- rhombohedral Ni3Tl2Se2 in No. 166: rev-vdW-DF2 heat of formation -0.20 eV per atom
- tetragonal Sc2FeGa4Ge2 in No. 139: LAK calculated bandgap 0.00 eV
- orthorhombic Sr2CuCrO3S in No. 59, parallel (FM) spin order: PBEsol+U highest spin magnetic moment among all atomic sites 2.345 μ_B
- AgGaTe2 in I-42d, at 2 GPa: MS0 V/N 28.9 Å³/atom [measured: AgGaTe2 (I-42d) at ambient pressure: volume = 29.51 Å³/atom (diffraction)]
- tetragonal CoNi2Si2 in No. 139: HSE06 hybrid DFT magnetic moment per atom 0.29 μB/atom
- monoclinic Si2CGe in No. 8: r2SCAN meta-GGA shortest Si nearest-neighbour distance 1.873 Å, maximum first-shell bond length around silicon 2.324 Å
- UH2O4 in Cmce, +2% biaxial strain in the (100) plane: HSE06 hybrid DFT calculated E_g^dir 4.004 eV, m_h* (harmonic average over directions) 1.323 m0
- rhombohedral Sr3As2O8 in No. 166: mBJ m_h* (harmonic average over directions) 2.954 m0
- SrAg3Al2 in P6/mmm: MS-PBEl N(E) within ~0.2 eV of E_F 0.481 states/eV per atom
- La4RuZn3 in Pmm2: SevenNet-l3i5 (machine-learned potential) (remark: without LO-TO splitting) top zone-centre optical mode 152 cm-1
- Bi3Sb2S2 in C2/m: r2SCAN meta-GGA heat of formation -0.09 eV per atom
- tetragonal GdCo2Ge2 in No. 139: WC N(E) within ~0.4 eV of E_F 0.724 states/eV per atom, highest spin magnetic moment among all atomic sites 6.955 μ_B
- tetragonal Hf2ZrTiO8 in No. 111: MACE-MPA-0 (machine-learned potential) V/N 11.0 Å³/atom
- trigonal NiAgAl4 in No. 156: MS-B86bl V/N 15.1 Å³/atom
- Sc3UCo6Ge2 in P3m1: HSE06 hybrid DFT calculated bandgap 0.00 eV
- cubic Fe8Co4PbGe3 in No. 215: AM05 magnetic moment per atom 1.32 μB/atom
- Ga3Al3Sb2PAs3 in Cm, -1.5% uniaxial strain along [100]: GW (G0W0 from r2SCAN) calculated bandgap 1.41 eV
- trigonal Sr2SI2 in No. 164: PET-OMat-S+D3(BJ) (machine-learned potential) lowest zone-center optical phonon frequency (negative if imaginary) 46.69 cm-1
- orthorhombic AlGa in No. 63: RPA@r2SCAN (remark: doubtful: it includes the strain energy of another functional's geometry) heat of formation 0.14 eV per atom
- tetragonal Pr2Fe2O3Se2 in No. 139, (001) in-plane biaxial strain of -3%: DFT (PBEsol) spin polarization near the Fermi level 68.20 %, highest spin magnetic moment among all atomic sites 2.445 μ_B, ⟨σ_∥⟩ (tension positive) -5.522 GPa
- rhombohedral OsTlBr6 in No. 166, uniaxial strain ∥ [11-20]: +1.5%, transverse dimensions constant: r2SCAN meta-GGA nearest-neighbor distance averaged over all atoms 2.591 Å, shortest Br nearest-neighbour distance 2.468 Å, maximum first-shell bond length around bromine 2.468 Å
- triclinic SbPbF7 in No. 2, P = 2 GPa: r2SCAN+rVV10 maximum first-shell bond length around antimony 1.900 Å, relative volume change -4.254 %
- Pb2Si3O8 in C2/m: HSE06 hybrid DFT crystallographic density D_x 5.863 g/cm³, nearest-neighbor distance averaged over all atoms 1.829 Å, unit-cell edge length a 14.70 Å, b-axis lattice constant 5.461 Å, unit-cell edge length c 4.677 Å, conventional-cell β 109.0 deg
- monoclinic Cu2GeS3, -3% (100) biaxial strain, out-of-plane dimension fixed: HSE06 hybrid DFT calculated E_g^dir 1.701 eV [measured: unstrained Cu2GeS3 (Cc): band gap = 1.59 eV (exciton photoluminescence)]
- orthorhombic Sr7In3O2 in No. 65, ε_[100] = +2%, uniaxial: MACE-MPA-0 (machine-learned potential) V/N 29.2 Å³/atom
- triclinic C7H11NO5 in No. 2, ε_[010] = -1%, uniaxial: RS-DDH calculated bandgap 5.51 eV
- orthorhombic TaCoIr in No. 25: MACE-MPA-0 (machine-learned potential) transverse acoustic velocity v_T in polycrystalline form 2.559 km s⁻¹, elastic-constant Debye temperature T_D 352.3 K
- cubic LiO2 in No. 225: HSE06 hybrid DFT V/N 7.8 Å³/atom [measured: volume = 8.59 Å³/atom (diffraction)]
- monoclinic C5FeO5 in No. 15, (100) in-plane biaxial strain of -2.4%: PET-MAD-S 1.6+D3(BJ) (machine-learned potential) V/N 14.5 Å³/atom [measured: unstrained C5FeO5 (C2/c): volume = 16.01 Å³/atom (diffraction)]
- triclinic C2H7N3O2 in No. 2: DFT-LDA effective mass of electrons 3.08 m0
- monoclinic Ta2WMo6 in No. 12: HSE06 hybrid DFT V/N 15.9 Å³/atom
- orthorhombic Na2CoS2 in No. 72: r2SCAN meta-GGA V/N 20.3 Å³/atom